Computed values

Task: estimate the r2SCAN result for tetragonal LaYAl2O6 [P4/mmm, tetragonal] (on the lattice of LaYSc2O6).
Answer: mean distance to the nearest neighbour 2.157 Å and mean distance from the Al site to its 6 nearest neighbours 2.013 Å

Task: estimate the PBE result for orthorhombic ScFeRh [Imma, orthorhombic] (-3% biaxial strain in the (001) plane).
Answer: lattice constant a 4.678 Å, lattice constant b 5.224 Å, lattice constant c 7.376 Å, density 7.506 g/cm³, mean distance to the nearest neighbour 2.568 Å and shortest distance from Fe to its first shell of neighbours 2.339 Å

Q: What does r2SCAN give for Sc2PBr [Fmmm] (at 3 GPa)?
A: The calculated band gap is 0.00 eV.

Q: What does PBEsol give for tetragonal MnFe4B2P [I4/mcm, tetragonal] (-3% biaxial strain in the (100) plane)?
A: The lattice constant c is 9.806 Å, the density is 7.638 g/cm³, the mean distance to the nearest neighbour is 2.037 Å, the shortest distance from Mn to its first shell of neighbours is 2.094 Å, the longest distance from Mn to its first shell of neighbours is 2.222 Å and the strain normal to the (100) plane is 3.166 %.

Q: What does LDA give for AgCd2GaS4 [Pmn21]?
A: The calculated band gap is 0.89 eV.
Experiment gives it a band gap of 2.28 eV (single crystal, 297 K, optical absorption edge).

Task: estimate the r2SCAN result for AlGa3O6 [R3].
Answer: calculated smallest direct gap 3.913 eV
In the lab, Al0.5Ga1.5O3 (alloy, monoclinic beta, C2/m) shows a band gap of 5.15 eV (film, XPS energy loss onset).

Task: estimate the HSE06@PBE result for SiGeO4 [P21/c] (+0.75% biaxial strain in the (001) plane).
Answer: calculated band gap 4.98 eV

Q: What does PBE give for monoclinic Si2GeN4 [P21/m, monoclinic] (remark: doubtful)?
A: The electron effective mass is 0.50 electron masses.

Q: What does rigid-ion Morse (force field) give for polar orthorhombic ZrO2 (+0.75% uniaxial strain along [001])?
A: The volume is 11.5 Å³ per atom.
In experiments on unstrained ZrO2 (Pca21), the volume is 11.28 Å³/atom (diffraction).

Q: What does rev-vdW-DF2 give for WHf3Se2Te6 [P3m1]?
A: The density is 8.245 g/cm³, the mean distance to the nearest neighbour is 2.792 Å, the lattice constant a is 3.725 Å, the lattice constant c is 27.54 Å and the mean distance from the Hf site to its 6 nearest neighbours is 2.841 Å.

Task: estimate the r2SCAN result for orthorhombic RbCo2F5 [Imma, orthorhombic].
Answer: magnetic moment 0.00 μB per atom

Q: What does PET-MAD-S 1.6 (machine-learned potential) give for GeSc2Te4 [I-4m2]?
A: The lowest optical phonon at the zone centre (negative if imaginary) is -69.90 cm⁻¹.

Q: What does CHGNet 0.3.0 (machine-learned potential) give for tetragonal Ba3SnTi2O9 [P4/mmm, tetragonal] (-0.5% biaxial strain in the (100) plane)?
A: The volume is 13.6 Å³ per atom.

Q: What does revPBE give for a nanosheet of ScInSe2Te (remark: doubtful)?
A: The ionization energy is 5.02 eV.

Task: estimate the PBE result for RbNaTa2O6 [P4/mmm].
Answer: volume 13.0 Å³ per atom

Q: What does rSCAN give for a sheet of CuI?
A: The electron affinity is 2.38 eV.